Crystal & Symmetry & Case & Functional & Remark & Result & measured \\
\hline
ZrNbSe4 & P2/m & +3% uniaxial strain along [001], other dimensions held & hybrid DFT (HSE06) & - & calculated band gap 0.00 eV & - \\
Al$_{3}$InRh$_{4}$ & P4/mmm & - & PET-OMAD-S (machine-learned potential) & - & bulk elastic modulus 186 GPa & - \\
C$_{10}$H$_{12}$N$_{2}$O$_{4}$ & P-1 & - & r²SCAN+D3(BJ) & - & calculated E$_{g}$^dir 4.435 eV & - \\
Ag$_{2}$EuSi$_{2}$ & I4/mmm & (110) in-plane biaxial strain of +0.8% & DFT-PBEsol & - & DOS near E$_{F}$ (about ±0.2 eV) 1.414 states/eV per atom; spin polarization around the Fermi energy 80.38 %; maximum atom-resolved spin moment 6.456 μ_B; elastic strain energy 1.130 meV/atom; mean in-plane normal stress in the tension-positive convention 1.341 GPa & - \\
Ba3Sc4O9 & R-3 & - & DD-r²SCANH & - & calculated E$_{g}$^dir 6.154 eV & - \\
RhCoCdO$_{4}$ & Pnma & - & PBE+U & - & E$_{f}$ -1.21 eV/atom & - \\
YO$_{2}$ & Fm-3m & - & RPA@r²SCAN & - & E$_{f}$ -2.94 eV/atom & - \\
Ga$_{2}$CuTe$_{4}$ & I-42m & orthorhombic Fmm2 starting geometry & hybrid DFT (HSE06) & - & E$_{f}$ -0.32 eV/atom & - \\
AlFeCo$_{7}$Ta$_{3}$ & P3m1 & - & DFT (r2SCAN) & - & a-axis length 4.792 Å; lattice parameter c 7.700 Å; theoretical density 11.26 g cm⁻³; avg. NN distance r$_{NN}$ 2.477 Å & - \\
Ni3Ti-type Pt$_{3}$Ti & - & (0001) in-plane biaxial strain of -1% & DFT-PBEsol & - & atomic volume 14.6 Å^3/atom & unstrained Pt3Ti (P-3m1): volume = 14.61 Å³/atom (diffraction) \\
NbLuSr$_{2}$O$_{6}$ & C2/m & fixed Sr$_{2}$LaNbO$_{6}$ cell & DFT-PBEsol & - & average electron effective mass 0.79 mₑ & - \\
Mn2CoSn & F-43m & - & DFT-PBEsol & doubtful & atomic volume 13.0 Å^3/atom & - \\
SnCu$_{2}$SbBi$_{2}$ & Cm & - & PET-MAD-S 1.6 (machine-learned potential) & - & atomic volume 24.5 Å^3/atom & - \\
AuTa$_{4}$C$_{2}$As & P-6m2 & - & MS-PBEl & doubtful: it includes the strain energy of another functional's geometry & E$_{f}$ -0.51 eV/atom & - \\
Zr$_{3}$PtS$_{6}$Se$_{2}$ & R-3m & +1.6% uniaxial deformation along [0001] & DFT (r2SCAN) & - & atomic volume 23.7 Å^3/atom & - \\
CeSi2 & I41/amd & on the lattice of PuSi2 & hybrid DFT (HSE06) & - & DOS near E$_{F}$ (about ±0.2 eV) 0.871 states/eV per atom & - \\
WZn$_{2}$O$_{4}$ & C2/c & - & DFT-PBEsol & - & calculated band gap 1.14 eV & - \\
CuNi$_{3}$Co$_{3}$ & Cm & - & HSE12s & - & DOS near E$_{F}$ (about ±0.2 eV) 0.349 states/eV per atom; spin polarization around the Fermi energy -43.12 %; maximum atom-resolved spin moment 2.324 μ_B & - \\
Al$_{4}$CuNi & C2/m & - & PET-OMat-S (machine-learned potential) & - & arithmetic mean of the Voigt and Reuss shear moduli 40.22 GPa; isotropic Young's modulus in the Voigt–Reuss–Hill (VRH) scheme 107.4 GPa; Poisson's ratio (Hill) 0.335; longitudinal wave speed c$_{L}$ in a polycrystal 5.944 km s⁻¹; isotropic aggregate V$_{S}$ 2.962 km s⁻¹; Debye temperature Θ$_{D}$ from the average sound velocity 411.6 K & - \\
TaNb2Se6H3 & Cc & - & DFT (LDA) & doubtful: it includes the strain energy of another functional's geometry & energy per atom referenced to the Cm-ordered phase with 67% unlike pairs 0.110 meV/atom & - \\
YBaAs & I4/mmm & - & DFT-PBEsol & - & calculated band gap 0.00 eV & - \\
Sc$_{3}$Ga$_{2}$N$_{5}$ & C2/m & (010) in-plane biaxial strain of +2% & DFT (r2SCAN) & - & a-axis length 9.931 Å; unit-cell parameter b 4.397 Å; lattice parameter c 6.973 Å; theoretical density 5.191 g cm⁻³; avg. NN distance r$_{NN}$ 2.156 Å; shortest Sc–neighbor distance in the first coordination shell 2.199 Å & - \\
Ga$_{3}$Rh$_{4}$Zr & R-3m & (0001) in-plane biaxial strain of +1% & DFT (r2SCAN) & - & out-of-plane strain normal to (0001) -0.935 % & - \\
CoGaF$_{6}$ & R-3 & -1.5% uniaxial deformation along [0001] & DFT-PBEsol & - & atomic volume 11.8 Å^3/atom & - \\